DFT results

We ran DFT-r2SCAN on a neutral Ni vacancy in Fe4Ni5 (I4/mmm) and found that its total magnetic moment change ΔM upon vacancy formation is -0.41 μ_B.
When Bi2SiO5 (No. 36) is calculated with DFT-r2SCAN, the electron–phonon contribution to dE_g/dT near 300 K (r2SCAN phonons, no thermal expansion) is -0.608 meV/K.
We ran DFT-r2SCAN on the (110) surface plane of Sn7SbO16 (No. 71) and found that its specific surface energy is 1.3 J/m2.
Experimentally, TmPO4 (I41/amd) has a bulk modulus of 144 GPa (zircon, 300 K, high-pressure XRD). When TmPO4 (I41/amd) is calculated with DFT-r2SCAN, the bulk modulus B is 164 GPa.